Calculated properties

HSE06+D3 gives cubic Ag2MoO4 (remark: D3 may have made this false; without LO-TO splitting) an ω_max(Γ) of 925 cm⁻¹. Experiment gives Ag2MoO4 (Fd-3m) a highest zone-centre phonon of 872 cm⁻¹ (powder, 295 K, micro-Raman). r2SCAN+rVV10 predicts that wolframite-type MgWO4 (remark: without LO-TO splitting) has an ω_max(Γ) of 926 cm⁻¹. In experiments on it, the highest zone-centre phonon is 917 cm⁻¹ (Raman spectroscopy). PBEsol, harmonic, on the crystal relaxed again in that gives BiCu3S3 (P2_12_12_1, No. 19) (remark: relaxed again to a volume 9% smaller than its ground state's; without LO-TO splitting) an ω_max(Γ) of 357 cm⁻¹. Experiment gives BiCu3S3 (P212121) a highest zone-centre phonon of 331 cm⁻¹ (film, Raman). OFR2 gives wurtzite CdSe (P6_3mc, No. 186) (remark: without LO-TO splitting) an ω_max(Γ) of 186 cm⁻¹. vdW-DF3-opt2 predicts that tellurantimony (Sb2Te3) (remark: without LO-TO splitting) has an ω_max(Γ) of 162 cm⁻¹. In experiments on Sb2Te3 (R-3m), the highest zone-centre phonon is 165.3 cm⁻¹ (rhombohedral layered tetradymite type, single crystal, 300 K, Raman spectroscopy). B3LYP gives rock salt RbI (Fm-3m, No. 225) (remark: without LO-TO splitting) an ω_max(Γ) of 62 cm⁻¹. When RbI (Fm-3m) is measured, the highest zone-centre phonon is 76 cm⁻¹ (film, far-infrared transmission). vdW-DF3-opt2 predicts that LiH (Fm-3m) (remark: without LO-TO splitting) has an ω_max(Γ) of 589 cm⁻¹. Experimentally, LiH (Fm-3m) has a highest zone-centre phonon of 592 cm⁻¹ (zone-centre TO phonon). HSE predicts that tetragonal BiOCl (P4/nmm) (remark: without LO-TO splitting) has an ω_max(Γ) of 508 cm⁻¹. rev-vdW-DF2 predicts that delafossite LaCuO2 (remark: without LO-TO splitting) has an ω_max(Γ) of 632 cm⁻¹. When LaCuO2 (R-3m) is measured, the highest zone-centre phonon is 652 cm⁻¹ (3-layer polytype, powder, Raman). r2SCAN0 gives MgAl2O4 spinel (Fd-3m, No. 227) (remark: without LO-TO splitting) an ω_max(Γ) of 795 cm⁻¹. In experiments on it, the highest zone-centre phonon is 768 cm⁻¹ (cubic spinel, single crystal, confocal Raman). rVV10 predicts that rock salt BaO (remark: without LO-TO splitting) has an ω_max(Γ) of 114 cm⁻¹. In experiments on it, the highest zone-centre phonon is 146 cm⁻¹ (infrared TO mode). PET-MAD, harmonic, on a structure that the potential relaxed and DFT didn't gives rock salt BaSe (remark: without LO-TO splitting) an ω_max(Γ) of 109 cm⁻¹. In the lab, it shows a highest zone-centre phonon of 100 cm⁻¹ (infrared reflection TO mode). SCAN predicts that KPb2Cl5 (P2_1/c, No. 14) (remark: it relaxed far from the starting structure; without LO-TO splitting) has an ω_max(Γ) of 218 cm⁻¹. PBE0 gives MgO (Fm-3m, No. 225) (remark: without LO-TO splitting) an ω_max(Γ) of 393 cm⁻¹. As measured, it has a highest zone-centre phonon of 396 cm⁻¹ (rocksalt, single crystal, 300 K, infrared spectroscopic ellipsometry). r2SCAN+D4 predicts that inverse spinel Fe3O4 (remark: without LO-TO splitting) has an ω_max(Γ) of 650 cm⁻¹. Measurements on Fe3O4 (Fd-3m) find a highest zone-centre phonon of 670 cm⁻¹ (cubic spinel (above Verwey transition), single crystal, 150 K, polarized Raman scattering). PBE+D3 predicts that rock salt RbCl (remark: without LO-TO splitting) has an ω_max(Γ) of 115 cm⁻¹. In the lab, RbCl (Fm-3m) shows a highest zone-centre phonon of 118 cm⁻¹ (film, far-infrared transmission). revTPSS predicts that zinc-blende AlAs (F-43m) (remark: without LO-TO splitting) has an ω_max(Γ) of 351 cm⁻¹. Experiment gives it a highest zone-centre phonon of 363 cm⁻¹ (zinc blende, Raman). PET-MAD, harmonic, on a structure that the potential relaxed and DFT didn't gives Ti3AlC2 (P6_3/mmc, No. 194) (remark: without LO-TO splitting) an ω_max(Γ) of 656 cm⁻¹. In experiments on it, the highest zone-centre phonon is 658 cm⁻¹ (Raman scattering). PET-OMAD, harmonic, on a structure that the potential relaxed and DFT didn't gives Nb2CAs MAX phase (P63/mmc) (remark: without LO-TO splitting) an ω_max(Γ) of 603 cm⁻¹. LDA predicts that anatase TiO2 (I41/amd) (remark: without LO-TO splitting) has an ω_max(Γ) of 637 cm⁻¹. Experiment gives it a highest zone-centre phonon of 639 cm⁻¹ (anatase, powder, Raman). vdW-DF3-opt2 gives PtSe2 (P-3m1, No. 164) (remark: without LO-TO splitting) an ω_max(Γ) of 213 cm⁻¹. revPBE gives rock-salt TiN (Fm-3m) (remark: without LO-TO splitting) an ω_max(Γ) of 493 cm⁻¹. RPBE predicts that xenotime YPO4 (remark: without LO-TO splitting) has an ω_max(Γ) of 991 cm⁻¹. When YPO4 (I41/amd) is measured, the highest zone-centre phonon is 1058 cm⁻¹ (Raman). GGA-PBEsol predicts that zinc blende ZnTe (remark: without LO-TO splitting) has an ω_max(Γ) of 181 cm⁻¹. As measured, ZnTe (F-43m) has a highest zone-centre phonon of 177 cm⁻¹ (zinc blende, single crystal, 300 K, off-resonance Raman). r2SCAN+rVV10 predicts that TmPO4 (I4_1/amd, No. 141) (remark: without LO-TO splitting) has an ω_max(Γ) of 1075 cm⁻¹. As measured, it has a highest zone-centre phonon of 1065 cm⁻¹ (single crystal, 295 K, polarised Raman scattering). B3LYP predicts that chalcopyrite ZnSnP2 (remark: without LO-TO splitting) has an ω_max(Γ) of 345 cm⁻¹. SCAN predicts that Ca12Al14O33 (I-4, No. 82) (remark: without LO-TO splitting) has an ω_max(Γ) of 945 cm⁻¹. r2SCANh predicts that Mg2Si (Fm-3m, No. 225) (remark: without LO-TO splitting) has an ω_max(Γ) of 286 cm⁻¹. Measurements on it find a highest zone-centre phonon of 266.9 cm⁻¹ (300 K, infrared-active TO mode). r2SCAN0 predicts that TiS3 (P2_1/m, No. 11) (remark: without LO-TO splitting) has an ω_max(Γ) of 608 cm⁻¹. When it is measured, the highest zone-centre phonon is 559 cm⁻¹ (type B, Ag diatomic stretching mode, Raman scattering). HSEsol predicts that Al2W3O12 (Pbcn) (remark: without LO-TO splitting) has an ω_max(Γ) of 1092 cm⁻¹. r2SCANh predicts that Ti2AlC MAX phase (P63/mmc) (remark: without LO-TO splitting) has an ω_max(Γ) of 660 cm⁻¹. AM05 gives chalcopyrite CuGaS2 (remark: without LO-TO splitting) an ω_max(Γ) of 353 cm⁻¹. When CuGaS2 (I-42d) is measured, the highest zone-centre phonon is 372 cm⁻¹ (chalcopyrite, Raman spectroscopy).